Compound & Space group & Case & Theory & Remark & Result & measured \\
\hline
Al2LaO6Y & R32 & -3% equibiaxial strain in (10-10) & GGA-PBEsol & doubtful: the cells may differ in a second way, such as a distortion that only some of them made, so their differences needn't come from the stated change & hole effective mass (harmonic mean over directions) 0.946 m_0; total energy per atom referenced to zero strain 24.83 meV/atom & - \\
CoIr & Pm & -3% equibiaxial strain in (010) & optB88-vdW & - & N(E) within ~0.2 eV of EF 1.305 states/eV per atom; near-EF spin polarization -11.07 %; maximum atom-resolved spin moment 1.443 μB & - \\
GePbTe2Tl2 & - & nanosheet, uniaxially strained by +2.4% along a shortest lattice vector, transverse dimensions unchanged & GGA-PBEsol & - & computed energy band gap 0.00 eV & - \\
Sn3S2Se4 & - & sheet, +1.6% biaxial strain in its plane & optB88-vdW & doubtful & ionisation energy 6.35 eV & - \\
ScGe2SbTe5 & P3m1 & +1.5% biaxial strain in the (0001) plane, other dimensions held & rev-vdW-DF2 & - & hole effective mass (harmonic mean over directions) 0.165 m_0; total energy per atom referenced to zero strain 3.885 meV/atom; mean in-plane stress (negative in compression) 1.426 GPa & - \\
LiIrSc2 & Fm-3m & - & LDA & - & N(E) within ~0.2 eV of EF 0.623 states/eV per atom; average Fermi velocity 4.062 10⁵ m/s & - \\
OSZr & I-4m2 & - & MACE-MPA-0 (machine-learned potential) & - & lowest q = 0 optical phonon frequency ν_opt (minus sign if imaginary) -315.2 cm-1 & - \\
α-Ge3N4 & - & -0.8% equibiaxial strain in (0001) & r²SCAN & - & static dielectric constant ε0 9.2 & Ge3N4 (phase not stated): static permittivity = 6.5 (film) \\
NbP2Ta & P-6m2 & - & GGA-PBE & without LO-TO splitting & top zone-centre optical mode 393 cm-1 & - \\
Ge2MgY2 & P4/mbm & - & BLYP & - & computed energy band gap 0.00 eV & - \\
Nb3Sn & Pm-3m & -1% equibiaxial strain in (111) & r²SCAN & - & N(E) within ~0.2 eV of EF 0.932 states/eV per atom; total energy per atom referenced to zero strain 3.845 meV/atom; mean in-plane stress (negative in compression) -3.089 GPa & - \\
GeHf2O8Sn & P2 & - & revTPSS & doubtful & hole effective mass (harmonic mean over directions) 3.345 m_0 & - \\
Ag3Br2I & P-3m1 & - & r²SCAN & - & lowest q = 0 optical phonon frequency ν_opt (minus sign if imaginary) 32.31 cm-1; mean electronic dielectric constant ε∞ 5.688 & - \\
Pb4SSeTe2 & Pmm2 & +1.6% equibiaxial strain in (001) & GFN1-xTB (tight binding) & - & total energy per atom referenced to zero strain 6.370 meV/atom; mean in-plane stress (negative in compression) 2.266 GPa & - \\
Al3As2P & Imm2 & - & GGA-PBE & - & vL (polycrystal) 6.330 km s⁻¹; transverse sound velocity vt of the polycrystalline aggregate 3.621 km s⁻¹; Debye temperature ΘD from the average sound velocity 423.3 K & - \\
θ-NTa & P-6m2 & -1.2% equibiaxial strain in (0001) & MACE-MPA-0 (machine-learned potential) & - & average volume per atom 10.7 Å^3/atom & unstrained NTa (P-6m2): volume = 10.78 Å³/atom (diffraction) \\
In2GaS3 & Immm & - & LAK & doubtful: it includes the strain energy of another functional's geometry & formation energy per atom -0.53 eV per atom & - \\
GeO4Si & P21/c & +1% [001] uniaxial strain & GGA-PBE & - & hole effective mass (harmonic mean over directions) 1.344 m_0; total energy per atom referenced to zero strain 0.741 meV/atom; applied uniaxial stress (σ > 0 for tension) 3.008 GPa & - \\
H4Li4Ti & I4/m & - & GGA-PBEsol & - & formation energy per atom -0.20 eV per atom & - \\
Nb4P7Ta3 & C2/m & - & GGA-PBE & - & N(E) within ~0.4 eV of EF 0.490 states/eV per atom & - \\
21R-CSi & - & -3% [1-100] uniaxial strain & GGA-PBEsol & - & a 3.018 Å; cell parameter along the c axis 53.01 Å; ρ 3.283 g/cm^3; average nearest-neighbor distance 1.859 Å; shortest Si–neighbor distance in the first coordination shell 1.858 Å; distance from Si to its farthest first-shell neighbor 1.891 Å & unstrained CSi (21R, R3m): a = 3.08, c = 52.89 Å; unstrained CSi (α (hexagonal), P63mc): density = 3.211 g/cm³ \\
hexagonal close-packed Tm & - & - & GGA-PBEsol & - & average volume per atom 30.9 Å^3/atom & volume = 30.27 Å³/atom (diffraction) \\
AlGa2InO6 & R3 & +1.5% equibiaxial strain in (0001) & HSE06@PBE & - & computed direct gap Eg,dir 3.863 eV & - \\
CoFeNi2 & P-3m1 & - & EAM (force field) & - & bulk modulus B0 163 GPa & - \\